First-principles data

orthorhombic GeS, +2% axial strain along [001] at fixed cross-section by LDA → calculated lowest direct bandgap 1.103 eV [measured: unstrained GeS (Pnma): smallest direct gap 1.7 eV (single crystal, 20 K, photoreflectance)]
AgInPBr (space group I2₁2₁2₁), 2 GPa by HSEsol → calculated lowest direct bandgap 1.334 eV
SnSiO4 (space group P21) by PBE0 → calculated lowest direct bandgap 5.526 eV
tetragonal GeO₂ by r²SCAN → calculated lowest direct bandgap 2.209 eV [measured: band gap 4.68 eV (rutile)]
PbGe3O8 (space group Cmmm) by r²SCAN → calculated lowest direct bandgap 1.032 eV
Ca₆As₂Cl₃Br₃ (space group P4mm) by PBE0 → calculated lowest direct bandgap 3.257 eV
Mg₃P₂ (space group Pn3̄m), at the lattice parameters of Mg₃As₂ by rSCAN → calculated lowest direct bandgap 1.534 eV [measured: unstrained Mg3P2 (Ia-3): band gap 1.6 eV (approximate value)]
cubic Mg₂Ge by GW (G0W0 from PBE) → calculated lowest direct bandgap 1.584 eV [measured: smallest direct gap 1.64 eV (antifluorite, E0 transition at k = 0, tentative assignment, electroreflectance)]
ZnSiN₂ (space group P3m1) by HSE06 → calculated lowest direct bandgap 2.004 eV
CdHg5Te6 (space group C2), +3% biaxial strain in the (001) plane, other dimensions held by PBE → calculated lowest direct bandgap 0.759 eV
In₃GaP₄ (space group P4̄3m) by PBE → calculated lowest direct bandgap 0.620 eV [measured: In0.75Ga0.25P (P63mc): band gap 1.6 eV (nanostructure, 10 K, photoluminescence assigned to band-to-band emission)]
ZrSi2N4 (space group R3m) by HSE06 → calculated lowest direct bandgap 3.334 eV
FeB₂ (space group Pnma), -1% equibiaxial strain in (010) by LDA → calculated lowest direct bandgap 0.619 eV
zinc-blende GaAs (space group F-43m), -4.5% uniaxial strain along [111] by HSE06@PBE (remark: doubtful: the step to a band edge, which was taken from another method's bands, may not hold here) → calculated lowest direct bandgap 0.491 eV [measured: unstrained GaAs (sphalerite, F-43m): band gap 1.43 eV (at Γ)]
InBN₂ (space group R3m) by LDA → calculated lowest direct bandgap 0.940 eV
PbSiO₄ (space group I4₁md) by HSE06@PBE → calculated lowest direct bandgap 1.990 eV